PBE0 predicts that Bi4Fe8SO17 (space group Pm, No. 6) (remark: not the ground state) has a calculated largest Eg near the Fermi energy of 2.946 eV, a calculated energy separation between the highest filled and lowest empty states of 2.946 eV and a maximum atom-resolved spin moment of 4.241 μ_B.
DFT-r2SCAN gives Ru substituting for Pb in tetragonal PbTiO3 (space group P4mm) (1 in 8) a calculated largest Eg near the Fermi energy of 1.097 eV and a calculated energy separation between the highest filled and lowest empty states of 1.097 eV.
r²SCANh predicts that a neutral Se-on-Hf antisite in HfZrS2Se2 (space group P21/m) (24-atom cell) has a calculated largest Eg near the Fermi energy of 1.570 eV and a calculated energy separation between the highest filled and lowest empty states of 1.570 eV.
DFT-r2SCAN predicts that Pb substituting for Ba (site 2 of 2) in Ba2BiNbO6 (space group C2/c) (1 in 8) has a calculated largest Eg near the Fermi energy of 2.670 eV and a calculated energy separation between the highest filled and lowest empty states of 2.670 eV. In the lab, Ba2BiNbO6 (double perovskite, R-3) shows a band gap of 2.8 eV (film, 300 K, UV-vis-NIR absorption).
DFT-HSE06 predicts that a neutral nitrogen vacancy defect (Vac(N)) (next to 3 Ga and 1 Y) in YGa6AlN8 (space group P-42m, No. 111) (periodic cell with 32 atoms) has a calculated largest Eg near the Fermi energy of 1.409 eV and a calculated energy separation between the highest filled and lowest empty states of 0.000 eV.
DFT-HSE06 predicts that TlCuTiTe3 (space group P-1, No. 2) has a calculated largest Eg near the Fermi energy of 0.547 eV and a calculated energy separation between the highest filled and lowest empty states of 0.547 eV.
DFT-HSE06 gives a neutral chlorine vacancy defect (Vac(Cl)) in Pd2OCl2 (space group I4_1/amd, No. 141) (periodic cell with 30 atoms) a calculated largest Eg near the Fermi energy of 1.188 eV, a calculated energy separation between the highest filled and lowest empty states of 1.188 eV, a net spin magnetic moment per cell of 1 μ_B and a maximum atom-resolved spin moment of 0.271 μ_B.
HSE12s predicts that B-Ta2O5 has a calculated largest Eg near the Fermi energy of 4.875 eV and a calculated energy separation between the highest filled and lowest empty states of 4.875 eV. In experiments on Ta2O5 (phase not stated), the band gap is 4.0 eV (n-type).
DFT-HSE06 predicts that Cs2MgMnCl6 (space group I4/mmm) has a calculated largest Eg near the Fermi energy of 4.745 eV, a calculated energy separation between the highest filled and lowest empty states of 4.745 eV and a maximum atom-resolved spin moment of 4.650 μ_B.
r²SCANh predicts that Ba3Ti2MnO9 (space group P-3m1, No. 164) has a calculated largest Eg near the Fermi energy of 2.479 eV, a calculated energy separation between the highest filled and lowest empty states of 2.479 eV and a maximum atom-resolved spin moment of 2.891 μ_B.
HISS gives tellurium on the bromine site (Te(Br)) (site 2 of 2) in RbK2SbBr6 (space group R3, No. 146) (substituted fraction x = 1/18) (remark: doubtful) a calculated largest Eg near the Fermi energy of 1.794 eV.
DFT-HSE06 predicts that a neutral thallium vacancy defect (Vac(Tl)) in NaTlS3 (space group Cm, No. 8) (periodic cell with 30 atoms) has a calculated largest Eg near the Fermi energy of 1.824 eV and a calculated energy separation between the highest filled and lowest empty states of 0.000 eV.
DFT-HSE06 gives a neutral chlorine vacancy defect (Vac(Cl)) (5-fold site) in FrCuCl3 (space group C2/c, No. 15) (periodic cell with 30 atoms) a calculated largest Eg near the Fermi energy of 2.434 eV, a calculated energy separation between the highest filled and lowest empty states of 0.399 eV, a net spin magnetic moment per cell of 5 μ_B and a maximum atom-resolved spin moment of 0.665 μ_B.
OFR2 gives a neutral selenium vacancy defect (Vac(Se)) (site 1 of 6) in Cd5ZnSe6 (space group P3m1, No. 156) (periodic cell with 36 atoms) a calculated largest Eg near the Fermi energy of 1.011 eV and a calculated energy separation between the highest filled and lowest empty states of 1.011 eV.
HSE06+D3(BJ) predicts that InSiTe3 (space group P-31m, No. 162) has a calculated largest Eg near the Fermi energy of 0.965 eV and a calculated energy separation between the highest filled and lowest empty states of 0.965 eV.
DFT-r2SCAN predicts that a neutral sodium-on-potassium antisite defect (Na(K)) in KNa2PO3S (space group Cm, No. 8) (periodic cell with 32 atoms) has a calculated largest Eg near the Fermi energy of 4.424 eV and a calculated energy separation between the highest filled and lowest empty states of 4.424 eV.